magnesium plumbide (Mg2Pb) in P-3m1 by GGA-PBEsol → V/N 24.9 Å³ per atom; vs experiment: Mg2Pb (Fm-3m): volume 26.38 Å³/atom (293 K, diffraction)
MnP-type palladium monosilicide in Pnma by GGA-PBE → V/N 15.1 Å³ per atom; vs experiment: volume 14.65 Å³/atom (diffraction)
vanadium(III) oxybromide (VOBr) in Pmmn by PBE+D3(BJ) → V/N 17.7 Å³ per atom; vs experiment: volume 17.92 Å³/atom (diffraction)
Cd2Sn2Hg4Te7S in I4/mmm by GGA-PBEsol → V/N 27.2 Å³ per atom
niobium diselenide (NbSe2) in P63/mmc by PBE+D3(BJ) → V/N 21.2 Å³ per atom; vs experiment: volume 21.44 Å³/atom (diffraction)
Ti2ReRu in Fm-3m by GGA-PBE → V/N 14.9 Å³ per atom
In9Al2GaAs12 in Cm by PBE+D3(BJ) (remark: doubtful: the cell isn't fully relaxed) → V/N 27.3 Å³ per atom
NiMn in R-3m by PET-OMat-S (machine-learned potential) → V/N 10.7 Å³ per atom; vs experiment: NiMn (P4/mmm): volume 11.89 Å³/atom (diffraction)
WCoCuAl in P4mm by EAM (force field) (remark: doubtful: it relaxed to a cell whose proportions differ from the given one's by over 8%) → V/N 13.9 Å³ per atom
SnSi2CGe2 in I-4m2 by GGA-PBEsol → V/N 18.9 Å³ per atom
antiperovskite Ca3NSb by optB88-vdW → V/N 23.0 Å³ per atom; vs experiment: volume 22.87 Å³/atom (diffraction)
Y3CdGaS7 in P63 by GGA-PBEsol → V/N 20.5 Å³ per atom
cubic perovskite yttrium orthoaluminate by GGA-PBE → V/N 10.2 Å³ per atom; vs experiment: YAlO3 (P63/mmc): volume 12.34 Å³/atom (diffraction)
ZrTiSi2 in Pmc21 by LDA → V/N 15.7 Å³ per atom
Ta2VSi6 in C222 by PET-MAD-S 1.6 (machine-learned potential) → V/N 13.7 Å³ per atom
Y3Sc2InN6 in Cm by GGA-PBEsol → V/N 13.0 Å³ per atom
ordered InAs0.25P0.75 in P-43m by r²SCAN → V/N 26.4 Å³ per atom
GaB5Sb2As4 in Cm by r²SCAN → V/N 16.5 Å³ per atom
In2GaPAs2 in Imm2 by GGA-PBE → V/N 26.4 Å³ per atom
fcc palladium by GGA-PBE → V/N 15.3 Å³ per atom; vs experiment: volume 14.71 Å³/atom (diffraction)
monoclinic silver orthovanadate by GGA-PBEsol → V/N 14.0 Å³ per atom; vs experiment: volume 14.58 Å³/atom (100 K, diffraction)
InB2AlP4 in Amm2 by GGA-PBEsol → V/N 16.6 Å³ per atom
LiRuIn2 in Fm-3m by PET-MAD-S 1.6 (machine-learned potential) → V/N 16.9 Å³ per atom; vs experiment: volume 16.69 Å³/atom (diffraction)
GaAlO3 in R-3 by PET-OMat-S (machine-learned potential) → V/N 9.4 Å³ per atom